Calculated properties

Q: What does Boltzmann equation in the hybrid HSE06 give for NiTeO4 (space group P21/c, monoclinic) (remark: without scattering by spins)?
A: The max-to-min anisotropy ratio of the phonon thermal conductivity at 300 K from HSE06 BTE calculations is 1.77, the min. principal κ_L (300 K, BTE, HSE06) is 14.98 W/m·K, the HSE06-BTE ⟨κ_l⟩ at 300 K is 19.47 W/m·K and the HSE06 mean lattice thermal conductivity κ_lat at 300 K including boundary scattering in 20 nm grains is 6.4 W/m·K.

Q: What does Boltzmann equation in the hybrid HSE06+D3 give for InGeTe (space group R-3m, rhombohedral) (remark: without scattering by electrons, k-mesh untested)?
A: The max-to-min anisotropy ratio of the phonon thermal conductivity at 300 K from HSE06 BTE calculations is 4.12, the min. principal κ_L (300 K, BTE, HSE06) is 3.15 W/m·K and the Tr(κ_ph)/3 at 300 K at the HSE06 level is 9.7 W/m·K.

Q: What does Boltzmann equation in the hybrid HSE06 give for Sr2Mn2O5 (space group Pbam) (remark: without scattering by spins)?
A: The max-to-min anisotropy ratio of the phonon thermal conductivity at 300 K from HSE06 BTE calculations is 1.55, the min. principal κ_L (300 K, BTE, HSE06) is 4.04 W/m·K and the Tr(κ_ph)/3 at 300 K at the HSE06 level is 4.88 W/m·K.

Q: What does Boltzmann equation in the hybrid HSE06 give for Gd2NaSe3 (space group Immm, orthorhombic) (remark: without scattering by electrons or spins, k-mesh untested; metallic, and in good metals electrons carry most of the heat; the lattice part leaves out scattering by electrons, so may be too high)?
A: The max-to-min anisotropy ratio of the phonon thermal conductivity at 300 K from HSE06 BTE calculations is 1.83, the min. principal κ_L (300 K, BTE, HSE06) is 4.65 W/m·K and the Tr(κ_ph)/3 at 300 K at the HSE06 level is 6.54 W/m·K.

Task: estimate the Boltzmann equation in the hybrid HSE06 result for hafnon (hafnium silicate).
Answer: max-to-min anisotropy ratio of the phonon thermal conductivity at 300 K from HSE06 BTE calculations 1.18, min. principal κ_L (300 K, BTE, HSE06) 18.85 W/m·K, HSE06-BTE average phonon linewidth normalized by frequency at 300 K 1.00 % and Tr(κ_ph)/3 at 300 K at the HSE06 level 19.97 W/m·K
In the lab, HfSiO4 (I41/amd) shows a thermal conductivity of 11 W/(m K) (polycrystal, 295 K).

Q: What does Boltzmann equation in the hybrid HSE06 give for HgMg2Te3 (space group Cc, monoclinic)?
A: The max-to-min anisotropy ratio of the phonon thermal conductivity at 300 K from HSE06 BTE calculations is 1.23, the min. principal κ_L (300 K, BTE, HSE06) is 1.55 W/m·K, the mean phonon Γ/ω (HSE06, 300 K) is 2.2 % and the HSE06-BTE ⟨κ_l⟩ at 300 K is 1.74 W/m·K.

Q: What does Boltzmann equation in the hybrid HSE06 give for V2ScO6 (space group Cm, monoclinic) (remark: without scattering by spins)?
A: The max-to-min anisotropy ratio of the phonon thermal conductivity at 300 K from HSE06 BTE calculations is 2.02, the min. principal κ_L (300 K, BTE, HSE06) is 1.76 W/m·K, the HSE06-BTE ⟨κ_l⟩ at 300 K is 2.79 W/m·K and the HSE06 mean lattice thermal conductivity κ_lat at 300 K including boundary scattering in 50 nm grains is 2.3 W/m·K.

Q: What does Boltzmann equation in the hybrid HSE06 give for MgZn2Te3 (space group Cc)?
A: The max-to-min anisotropy ratio of the phonon thermal conductivity at 300 K from HSE06 BTE calculations is 1.09, the min. principal κ_L (300 K, BTE, HSE06) is 11.75 W/m·K, the HSE06-BTE average phonon linewidth normalized by frequency at 300 K is 0.97 % and the Tr(κ_ph)/3 at 300 K at the HSE06 level is 12.11 W/m·K.

Task: estimate the Boltzmann equation in the hybrid HSE06 result for perovskite calcium manganite (space group Pnma, orthorhombic) (remark: without scattering by spins).
Answer: max-to-min anisotropy ratio of the phonon thermal conductivity at 300 K from HSE06 BTE calculations 1.07, min. principal κ_L (300 K, BTE, HSE06) 8.32 W/m·K, HSE06-BTE ⟨κ_l⟩ at 300 K 8.58 W/m·K and HSE06 mean lattice thermal conductivity κ_lat at 300 K including boundary scattering in 50 nm grains 5.3 W/m·K
In experiments on it, the thermal conductivity is 3.5 W/(m K) (orthorhombic perovskite, undoped, approximate).

Task: estimate the Boltzmann equation in the hybrid HSE06 result for Sn2Sc2Ca2O (space group I4/mmm, tetragonal) (remark: without scattering by electrons; metallic, and in good metals electrons carry most of the heat; the lattice part leaves out scattering by electrons, so may be too high).
Answer: max-to-min anisotropy ratio of the phonon thermal conductivity at 300 K from HSE06 BTE calculations 3.46, min. principal κ_L (300 K, BTE, HSE06) 1.97 W/m·K and HSE06-BTE ⟨κ_l⟩ at 300 K 5.21 W/m·K

Q: What does Boltzmann equation in the hybrid HSE06 give for Zn4MgSe5 (space group P3m1, trigonal)?
A: The max-to-min anisotropy ratio of the phonon thermal conductivity at 300 K from HSE06 BTE calculations is 1.57, the min. principal κ_L (300 K, BTE, HSE06) is 8.60 W/m·K, the HSE06-BTE average phonon linewidth normalized by frequency at 300 K is 0.84 %, the HSE06-BTE ⟨κ_l⟩ at 300 K is 11.85 W/m·K and the HSE06 mean lattice thermal conductivity κ_lat at 300 K including boundary scattering in 20 nm grains is 3.22 W/m·K.

Task: estimate the Boltzmann equation in the hybrid HSE06 result for MgGeAs2 (space group I-42d).
Answer: max-to-min anisotropy ratio of the phonon thermal conductivity at 300 K from HSE06 BTE calculations 1.14, min. principal κ_L (300 K, BTE, HSE06) 15.05 W/m·K, mean phonon Γ/ω (HSE06, 300 K) 0.6 % and HSE06-BTE ⟨κ_l⟩ at 300 K 15.75 W/m·K

Task: estimate the Boltzmann equation in the hybrid HSE06 result for MgMn5O8 (space group I-4m2) (remark: without scattering by spins).
Answer: max-to-min anisotropy ratio of the phonon thermal conductivity at 300 K from HSE06 BTE calculations 1.83, min. principal κ_L (300 K, BTE, HSE06) 8.83 W/m·K and Tr(κ_ph)/3 at 300 K at the HSE06 level 13.72 W/m·K

Task: estimate the Boltzmann equation in the hybrid HSE06 result for Ni2SiO4 (space group Fd-3m) (remark: without scattering by spins).
Answer: max-to-min anisotropy ratio of the phonon thermal conductivity at 300 K from HSE06 BTE calculations 1.00, smallest principal value of the lattice thermal conductivity tensor at 300 K (HSE06) 26.1 W/m·K and HSE06-BTE ⟨κ_l⟩ at 300 K 26.12 W/m·K

Q: What does Boltzmann equation in the hybrid HSE06 give for SnY2Se (space group I41/amd, tetragonal) (remark: without scattering by electrons; metallic, and in good metals electrons carry most of the heat; the lattice part leaves out scattering by electrons, so may be too high)?
A: The max-to-min anisotropy ratio of the phonon thermal conductivity at 300 K from HSE06 BTE calculations is 1.75, the min. principal κ_L (300 K, BTE, HSE06) is 7.42 W/m·K and the Tr(κ_ph)/3 at 300 K at the HSE06 level is 11.1 W/m·K.

Q: What does Boltzmann equation in the hybrid HSE06 give for VMgO3 (space group Cmcm, orthorhombic) (remark: without scattering by spins)?
A: The max-to-min anisotropy ratio of the phonon thermal conductivity at 300 K from HSE06 BTE calculations is 1.28, the min. principal κ_L (300 K, BTE, HSE06) is 13.22 W/m·K, the HSE06-BTE ⟨κ_l⟩ at 300 K is 15.61 W/m·K and the HSE06 mean lattice thermal conductivity κ_lat at 300 K including boundary scattering in 50 nm grains is 7.1 W/m·K.

Task: estimate the Boltzmann equation in the hybrid HSE06 result for defect chalcopyrite cobalt thiogallate (remark: without scattering by spins).
Answer: max-to-min anisotropy ratio of the phonon thermal conductivity at 300 K from HSE06 BTE calculations 1.36, min. principal κ_L (300 K, BTE, HSE06) 15.65 W/m·K, HSE06-BTE ⟨κ_l⟩ at 300 K 17.51 W/m·K and HSE06 mean lattice thermal conductivity κ_lat at 300 K including boundary scattering in 50 nm grains 5.1 W/m·K

Task: estimate the Boltzmann equation in the hybrid HSE06 result for Sc3AsTe3 (space group P21/m, monoclinic) (remark: without scattering by electrons).
Answer: max-to-min anisotropy ratio of the phonon thermal conductivity at 300 K from HSE06 BTE calculations 2.05, min. principal κ_L (300 K, BTE, HSE06) 2.63 W/m·K, HSE06-BTE ⟨κ_l⟩ at 300 K 3.66 W/m·K and HSE06 mean lattice thermal conductivity κ_lat at 300 K including boundary scattering in 20 nm grains 1.45 W/m·K

Task: estimate the Boltzmann equation in the hybrid HSE06 result for Pt3CoO6 (space group Cmmm, orthorhombic) (remark: without scattering by spins).
Answer: max-to-min anisotropy ratio of the phonon thermal conductivity at 300 K from HSE06 BTE calculations 1.89, min. principal κ_L (300 K, BTE, HSE06) 21.27 W/m·K and Tr(κ_ph)/3 at 300 K at the HSE06 level 29.55 W/m·K

Task: estimate the Boltzmann equation in the hybrid HSE06 result for pseudobrookite-type cobalt dititanate (remark: without scattering by spins).
Answer: max-to-min anisotropy ratio of the phonon thermal conductivity at 300 K from HSE06 BTE calculations 1.16, min. principal κ_L (300 K, BTE, HSE06) 7.68 W/m·K and Tr(κ_ph)/3 at 300 K at the HSE06 level 8.15 W/m·K
In experiments on it, the thermal conductivity is 3.045 W/(m K) (polycrystal, 295 K, transient plane source).

Task: estimate the Boltzmann equation in the hybrid HSE06 result for Sc4GeTe4 (space group C2/m) (remark: without scattering by electrons).
Answer: max-to-min anisotropy ratio of the phonon thermal conductivity at 300 K from HSE06 BTE calculations 1.60, min. principal κ_L (300 K, BTE, HSE06) 3.56 W/m·K and Tr(κ_ph)/3 at 300 K at the HSE06 level 4.3 W/m·K

Task: estimate the Boltzmann equation in the hybrid HSE06 result for GdLaO2 (space group R-3m, rhombohedral) (remark: without scattering by electrons or spins, k-mesh untested; metallic, and in good metals electrons carry most of the heat; the lattice part leaves out scattering by electrons, so may be too high).
Answer: max-to-min anisotropy ratio of the phonon thermal conductivity at 300 K from HSE06 BTE calculations 1.66, min. principal κ_L (300 K, BTE, HSE06) 17.93 W/m·K and Tr(κ_ph)/3 at 300 K at the HSE06 level 25.83 W/m·K

Task: estimate the Boltzmann equation in the hybrid HSE06 result for CoAs2O6 (space group P-31m, trigonal) (remark: without scattering by spins).
Answer: max-to-min anisotropy ratio of the phonon thermal conductivity at 300 K from HSE06 BTE calculations 2.20, min. principal κ_L (300 K, BTE, HSE06) 10.69 W/m·K, HSE06-BTE ⟨κ_l⟩ at 300 K 19.22 W/m·K and HSE06 mean lattice thermal conductivity κ_lat at 300 K including boundary scattering in 50 nm grains 9.7 W/m·K

Q: What does Boltzmann equation in the hybrid HSE06 give for thiospinel magnesium thiochromite (remark: without scattering by spins)?
A: The max-to-min anisotropy ratio of the phonon thermal conductivity at 300 K from HSE06 BTE calculations is 1.00, the min. principal κ_L (300 K, BTE, HSE06) is 22.65 W/m·K and the Tr(κ_ph)/3 at 300 K at the HSE06 level is 22.7 W/m·K.

Q: What does Boltzmann equation in the hybrid HSE06 give for Ru2BaO6 (space group P-31m, trigonal) (remark: without scattering by spins)?
A: The max-to-min anisotropy ratio of the phonon thermal conductivity at 300 K from HSE06 BTE calculations is 2.53, the min. principal κ_L (300 K, BTE, HSE06) is 3.44 W/m·K and the Tr(κ_ph)/3 at 300 K at the HSE06 level is 6.95 W/m·K.

Q: What does Boltzmann equation in the hybrid HSE06 give for AgNi2TeO6 (space group P1) (remark: without scattering by spins, k-mesh untested)?
A: The max-to-min anisotropy ratio of the phonon thermal conductivity at 300 K from HSE06 BTE calculations is 1.70, the min. principal κ_L (300 K, BTE, HSE06) is 4.10 W/m·K and the Tr(κ_ph)/3 at 300 K at the HSE06 level is 5.68 W/m·K.

Task: estimate the Boltzmann equation in the hybrid HSE06 result for wolframite-type nickel tungstate (remark: without scattering by spins).
Answer: max-to-min anisotropy ratio of the phonon thermal conductivity at 300 K from HSE06 BTE calculations 1.85, min. principal κ_L (300 K, BTE, HSE06) 5.68 W/m·K, HSE06-BTE ⟨κ_l⟩ at 300 K 7.77 W/m·K and HSE06 mean lattice thermal conductivity κ_lat at 300 K including boundary scattering in 20 nm grains 3.48 W/m·K

Q: What does Boltzmann equation in the hybrid HSE06 give for VOF2 (space group Cc) (remark: without scattering by spins)?
A: The max-to-min anisotropy ratio of the phonon thermal conductivity at 300 K from HSE06 BTE calculations is 1.52, the min. principal κ_L (300 K, BTE, HSE06) is 5.05 W/m·K and the Tr(κ_ph)/3 at 300 K at the HSE06 level is 6.4 W/m·K.

Q: What does Boltzmann equation in the hybrid HSE06 give for V2CaO5 (space group Pmmn, orthorhombic) (remark: without scattering by spins)?
A: The max-to-min anisotropy ratio of the phonon thermal conductivity at 300 K from HSE06 BTE calculations is 1.94, the min. principal κ_L (300 K, BTE, HSE06) is 3.61 W/m·K, the HSE06-BTE ⟨κ_l⟩ at 300 K is 5.49 W/m·K and the HSE06 mean lattice thermal conductivity κ_lat at 300 K including boundary scattering in 20 nm grains is 3.32 W/m·K.

Q: What does Boltzmann equation in the hybrid HSE06 give for CaCd7O8 (space group P-6m2)?
A: The max-to-min anisotropy ratio of the phonon thermal conductivity at 300 K from HSE06 BTE calculations is 1.97, the min. principal κ_L (300 K, BTE, HSE06) is 8.75 W/m·K, the HSE06-BTE average phonon linewidth normalized by frequency at 300 K is 3.40 % and the Tr(κ_ph)/3 at 300 K at the HSE06 level is 11.6 W/m·K.

Task: estimate the Boltzmann equation in the hybrid HSE06+D3 result for In2Ca2S5 (space group P-3m1, trigonal).
Answer: max-to-min anisotropy ratio of the phonon thermal conductivity at 300 K from HSE06 BTE calculations 5.10, fractional contribution of the wave-like channel to κ_ph at T = 300 K (BTE, HSE06 force constants) 1.90 %, HSE06-BTE average phonon linewidth normalized by frequency at 300 K 1.17 %, min. principal κ_L (300 K, BTE, HSE06) 2.18 W/m·K and Tr(κ_ph)/3 at 300 K at the HSE06 level 8.12 W/m·K

Task: estimate the Boltzmann equation in the hybrid HSE06 result for CrFeMgO4 (space group Imma, orthorhombic) (remark: without scattering by spins).
Answer: max-to-min anisotropy ratio of the phonon thermal conductivity at 300 K from HSE06 BTE calculations 1.08, smallest principal value of the lattice thermal conductivity tensor at 300 K (HSE06) 29.88 W/m·K and HSE06-BTE ⟨κ_l⟩ at 300 K 30.80 W/m·K